Within SevenNet-l3i5 (machine-learned potential), Pb3W2N6 in I4/mmm is found to have a volume of 16 Å³ per atom.
orthorhombic Zr2CO in Pmma, No. 51 (fixed Zr2CN cell) was studied in HISS+SOC, where its mean density of states in a window of roughly ±0.2 eV centred on EF equals 0.193 states/eV per atom.
orthorhombic La2AlSi in Pmc21, No. 26 was studied in PBEsol, where its lowest Γ-point phonon frequency excluding acoustic modes (imaginary reported as negative) equals 63.39 cm^-1, its dimensionless electron–phonon coupling λel-ph equals 0.509 and its electron MFP at 300 K equals 2.301 nm.
Within HSE06, orthorhombic Sc2BiSbO8 in Immm, No. 71 is found to have a calculated energy band gap of 2.3 eV.
Nb2RuNi in P4/mmm was studied in PBEsol (remark: without LO-TO splitting), where its top zone-centre optical mode equals 260 cm^-1.
Within PET-OMAD-S (machine-learned potential), cubic PdInSn in F-43m, No. 216 is found to have a lowest Γ-point phonon frequency excluding acoustic modes (imaginary reported as negative) of 129.8 cm^-1.
trigonal Al3N2Sb in P3m1, No. 156 (fixed Al3N2As cell) was studied in HSE06, where its lowest Γ-point phonon frequency excluding acoustic modes (imaginary reported as negative) equals 54.19 cm^-1.
When unstrained GaN (P63mc) is measured, the volume is 11.52 Å³/atom (diffraction). wurtzite GaN in P63mc (+1.2% uniaxial strain along [11-20]) was studied in PBEsol, where its volume equals 11 Å³ per atom.
Ti3Nb2Zn in Cmmm was studied in PBEsol (remark: doubtful), where its dimensionless electron–phonon coupling λel-ph equals 1.235 and its electron MFP at 300 K equals 1.321 nm.
Measurements on unstrained CuSbS2 (Pnma) find a thermal conductivity of 1.5 W/(m K) (300 K). Within PET-OMat-S (machine-learned potential), chalcostibite copper antimony disulphide in Pnma, No. 62 (ε_[001] = +0.5%, uniaxial) is found to have a lattice thermal conductivity (κxx + κyy + κzz)/3 at 300 K of 2.408 W/m·K and an average κL at 300 K (isotopically pure) of 2.414 W/m·K.
trigonal TeAsBr in P3m1, No. 156 was studied in LDA (remark: doubtful), where its εs equals 37.
Within HSE06, orthorhombic Fe3Ga in Immm, No. 71 (ε_[010] = -1%, uniaxial) is found to have a lowest Γ-point phonon frequency excluding acoustic modes (imaginary reported as negative) of 149.3 cm^-1.
Within Stillinger-Weber (force field), rhombohedral CdHg4Te5 in R3m, No. 160 is found to have a B0 of 42 GPa.
Within SCAN+rVV10, orthorhombic Tl2H2I3Br in Fmm2, No. 42 is found to have a volume of 31 Å³ per atom.
monoclinic Sr2Sc2O5 in C2/m, No. 12 was studied in LDA (remark: doubtful: it includes the strain energy of another functional's geometry), where its E_f equals -3.5 eV per atom.
Within r2SCAN+rVV10, spinel cadmium indium oxide in Fd-3m, No. 227 is found to have an E_f of -1.7 eV per atom.
tetragonal MgCo2P2 in I4/mmm, No. 139 was studied in PBEsol (remark: without LO-TO splitting), where its top zone-centre optical mode equals 525 cm^-1.
tetragonal V2Pt3Zn in P4/mmm, No. 123 (ε_[001] = -1.5%, uniaxial) was studied in r2SCAN+SOC, where its mean density of states in a window of roughly ±0.2 eV centred on EF equals 0.584 states/eV per atom, its E(ε) − E(0) equals 2.610 meV/atom and its uniaxial stress (tension positive) equals -3.873 GPa.
Within PBEsol, tetragonal HfTiNbPd in P4mm, No. 99 (remark: doubtful) is found to have a bare c-axis plasma frequency ωp,c of 4.042 eV and a ρλ product along [001] of 14.93 10⁻¹⁶ Ω m².
BaAlZn2 in Fm-3m was studied in MACE-MPA-0 (machine-learned potential), where its E_f equals 0.0 eV per atom.
Within PBEsol, orthorhombic zinc metasilicate in Amm2, No. 38 (fixed ZnGeO3 cell) is found to have a lowest Γ-point phonon frequency excluding acoustic modes (imaginary reported as negative) of 138.8 cm^-1.
tetragonal AgAcPH in P4/nmm, No. 129 was studied in PBEsol, where its E_f equals -0.8 eV per atom.
LiLuNiSn in F-43m (+2% biaxial strain in the (001) plane, other dimensions held) was studied in LDA (remark: without LO-TO splitting), where its top zone-centre optical mode equals 375 cm^-1.
Within PET-MAD-S 1.6+D3(BJ) (machine-learned potential), normal spinel magnesium aluminium oxide (under biaxial strain of -2.4% in the (111) plane) is found to have an E(ε) − E(0) of 16.02 meV/atom and an average in-plane stress (tensile positive) of -11.83 GPa.
Within HSEsol, wurtzite BeS in P63mc (at 1.5 GPa) is found to have a calculated direct band gap of 6.166 eV.
Ca2AgIn in Fm-3m was studied in LDA, where its E_f equals -0.4 eV per atom.
Within PBEsol, triclinic BaSrB2Se5 in P1, No. 1 (remark: without LO-TO splitting) is found to have a top zone-centre optical mode of 798 cm^-1.
rhombohedral Y2CrN in R-3m, No. 166 (under biaxial strain of +1.5% in the (0001) plane) was studied in r²SCAN (remark: without LO-TO splitting), where its top zone-centre optical mode equals 343 cm^-1.
Within HISS, rhombohedral Sc4Au3Tl in R-3m, No. 166 (P = 3 GPa) is found to have a mean density of states in a window of roughly ±0.2 eV centred on EF of 0.450 states/eV per atom.
Within r²SCAN, trigonal Ir2NiSi6 in P-3m1, No. 164 is found to have a resistivity ρ at 300 K of 18 uOhm cm.
orthorhombic AgAuSn8 in C222, No. 21 was studied in SevenNet-0 (machine-learned potential) (remark: doubtful: the cell and its end members may not have kept one structure), where its mixing energy relative to AuSn4 and AgSn4 in the Ccce structure equals 0.955 meV/atom.
tetragonal copper monoxide in P42/mmc, No. 131 (ε_[001] = -1.2%, uniaxial) was studied in PBEsol, where its in-plane ρλ product equals 15.63 10⁻¹⁶ Ω m², its ρλ product along [001] equals 8.024 10⁻¹⁶ Ω m², its E(ε) − E(0) equals 1.114 meV/atom and its uniaxial stress (tension positive) equals -2.842 GPa.